| compound | symmetry | case | measured | theory | volume [Å³ per atom] |
|---|---|---|---|---|---|
| rhombohedral AgInSe2 (silver indium selenide) | R-3m, #166 | +1% uniaxial strain along [11-20] | unstrained AgInSe2 (I-42d): volume 27.00 Å³/atom (diffraction) | DFT-PBEsol | 21.7 |